Computed values

crystal & space group & system & measured & functional & remark & result \\
\hline
PtTeO$_4$ & I$\bar{4}$, no. 82 & - & - & MACE-MPA-0 (machine-learned potential) & without LO-TO splitting & highest zone-center phonon frequency 570 cm⁻¹ \\
CuHg$_2$InSe$_4$ & I$\bar{4}$2m, no. 121 & - & - & PET-OMat-S (machine-learned potential) & - & bulk modulus 47 GPa \\
Ta$_2$CuAgAl$_2$ & C2/m, no. 12 & - & - & DFT (r2SCAN) & - & density of states within about 0.4 eV of the Fermi level 0.519 states/eV per atom; highest zone-centre vibration of the computed cell 491.1 cm⁻¹; energy of mixing from TaCuAl and TaAgAl in the Imma structure 10.01 meV/atom \\
rutile-type ZrO2 & P42/mnm & - & ZrO2 (monoclinic, P21/c): smallest direct gap = 5.3 eV (electron energy loss spectroscopy) & SCAN & - & calculated smallest direct gap 4.098 eV \\
CuCdGaS3 & Cm & -3% biaxial strain in the (001) plane & - & DFT-PBEsol & - & lowest optical phonon at the zone centre (negative if imaginary) 53.17 cm⁻¹ \\
Ti$_2$Rh$_4$SiGe & Cmmm, no. 65 & biaxial ε$_∥$ = +0.75%, (001) plane & - & DFT (LDA) & - & calculated band gap 0.00 eV \\
hexagonal Mn$_3$Ge & P6$_3$/mmc, no. 194 & biaxial ε$_∥$ = -1.2%, (11$\bar{2}$0) plane & unstrained Mn3Ge (hexagonal, breathing kagome, P63/mmc): ordered moment = 2.2 μB (for Mn, 10 K, polarized neutron diffraction) & r²SCAN+rVV10 & - & density of states within about 0.2 eV of the Fermi level 0.676 states/eV per atom; spin polarisation near the Fermi level -17.06 %; largest spin moment on one atom 3.487 μB \\
Mg$_3$SeO$_2$ & Cmc2$_1$, no. 36 & - & - & DFT (r2SCAN) & - & formation energy -2.40 eV per atom \\
Sc2GeTe & P63/mmc & - & - & vdW-DF3-opt2 & - & formation energy -1.11 eV per atom \\
NaLi2PBr6 & R-3 & - & - & DFT-PBEsol & - & elastic Debye temperature 180.8 K \\
HfIrSi2 & Pmn21 & - & - & DFT-PBEsol & - & resistivity at 300 K 80.5 μΩ cm \\
SnPb2GeSe8 & P2/m & - & - & MS0 & doubtful: it includes the strain energy of another functional's geometry & energy of mixing from Sn3GeSe8 and Pb3GeSe8 in the P2/m structure -16.97 meV/atom \\